Simulation summary

ScSbSe3, 2D form | GGA-PBE | average electron effective mass: 0.21 m_0
W3MoO12 in Pmm2, +3% uniaxial strain along [010], other dimensions held | GGA-PBE (remark: doubtful: it includes the strain energy of another functional's geometry) | strain energy per atom: -2.035 meV atom⁻¹
HfMoN2 in P-3m1, +2.25% uniaxial strain along [1-100] | LDA (remark: doubtful) | ⟨vF⟩: 3.290 10⁵ m/s
trigonal In3GaSe2S2 in P3m1 | PET-MAD-S 1.6+D3(BJ) (machine-learned potential) | enthalpy of formation: -0.7 eV per atom
orthorhombic CaHgF4 in Cmmm | GGA-PBE | atomic volume: 17 Å³ per atom
GaN, sheet | PBE0@PBE | calculated smallest valence-to-conduction band gap at the same k-point: 4.474 eV
monoclinic ZrO2, ε_biax = +1.6% in the (100) plane | HSE06@PBE | calculated band gap: 5.6 eV; vs expt.: unstrained ZrO2 (P21/c): band gap = 5.5 eV
tetragonal Fe4SbAs in P4mm, ε_biax = -1.2% in the (110) plane | GGA-PBEsol | out-of-plane strain normal to (110): 1.233 %
rhombohedral WMo in R-3m | GGA-PBEsol | enthalpy of formation: 0.4 eV per atom
orthorhombic LaGe in Cmcm | GGA-PBE | atomic volume: 30 Å³ per atom
rutile TiO2 in P42/mnm, under uniaxial strain of +2.4% in the [001] direction | GFN1-xTB (tight binding) | calculated band gap: 1.4 eV; vs expt.: unstrained TiO2 (rutile, P42/mnm): band gap = 3.0 eV (bulk)
PdFe2 in C2/c | GGA-PBEsol | net magnetic moment μ: 1.9 μB per atom
monoclinic WMo3 in P2/m | GGA-PBEsol | shortest bond length from W to its first coordination sphere: 2.715 Å | largest W–ligand distance in the first coordination shell: 2.720 Å
orthorhombic Mg14SnSb in Amm2, -2.4% equibiaxial strain in (001), other strain components zero | GGA-PBEsol | calculated band gap: 0.0 eV
rhombohedral ZrBr in R-3m, ε_biax = +0.8% in the (0001) plane | vdW-DF-cx | atomic volume: 25 Å³ per atom; vs expt.: unstrained ZrBr (R-3m): volume = 24.86 Å³/atom (diffraction)
monoclinic Hf3ZrO8 in C2/c | GGA-PBE | average electron effective mass: 0.96 m_0
orthorhombic Sr2HfTiO6 in Amm2, -2.4% equibiaxial strain in (001), other strain components zero | GGA-PBEsol | strain energy per atom: 20.46 meV atom⁻¹ | avg. in-plane stress (+ = tension): -10.76 GPa
tetragonal RuNiSi4 in P4/mmm, ε_biax = +3% in the (110) plane | GGA-PBE | atomic volume: 15 Å³ per atom
GeSi2 in C2/m, +1.5% biaxial strain in the (001) plane | Tersoff (force field) | atomic volume: 21 Å³ per atom
Al2SiO5 in Pnnm | GGA-PBE | harmonic mean of the directional hole effective masses: 3.204 m_0
trigonal MgZnO2 in P3m1, ε_biax = -2% in the (0001) plane | LDA | harmonic mean of the directional hole effective masses: 0.880 m_0 | strain energy per atom: 6.618 meV atom⁻¹ | avg. in-plane stress (+ = tension): -4.564 GPa
rock-salt LuSe in Fm-3m | GGA-PBE | bulk elastic modulus: 83 GPa
rhombohedral MgPtO2 in R-3m, under uniaxial strain of +2% in the [11-20] direction | SevenNet-0 (machine-learned potential) | strain energy per atom: 0.560 meV atom⁻¹ | uniaxial normal stress (compression negative): 0.700 GPa
monoclinic Zr3TiN2 in Pm | WC (remark: doubtful: it includes the strain energy of another functional's geometry) | ΔE relative to the Amm2 configuration: -0.025 meV atom⁻¹
orthorhombic TaAl2 in Cmmm | GGA-PBEsol | atomic volume: 16 Å³ per atom
rhombohedral InGaO3 in R3c | PET-OMAD-S (machine-learned potential) (remark: without LO-TO splitting) | highest Γ-point phonon frequency: 626 1/cm
trigonal CoPt3Cu2 in P3m1 | revPBE | net magnetic moment μ: 0.4 μB per atom
orthorhombic ZnGeO2 in Cmc21, lattice fixed to that of SnGeO2 | rev-vdW-DF2 | avg. NN distance rNN: 1.920 Å | ⟨d⟩ from the Zn site to its 4 NNs: 2.182 Å
rhombohedral LuYAl2O6 in R32, ε_biax = +2% in the (0001) plane | HSE06@PBE | calculated smallest valence-to-conduction band gap at the same k-point: 6.676 eV
monoclinic Ta2NbCN2 in Cm, Cm ordering, 44% unlike pairs | optB88-vdW (remark: doubtful: it includes the strain energy of another functional's geometry) | ΔE relative to the Pm configuration: -5.270 meV atom⁻¹
monoclinic YScGa2N4 in Cm | GGA-PBEsol (remark: doubtful: it includes the strain energy of another functional's geometry) | enthalpy of formation: -1.0 eV per atom
zinc-blende CuCl in F-43m | RPBE | calculated smallest valence-to-conduction band gap at the same k-point: 0.547 eV; vs expt.: band gap = 3.4 eV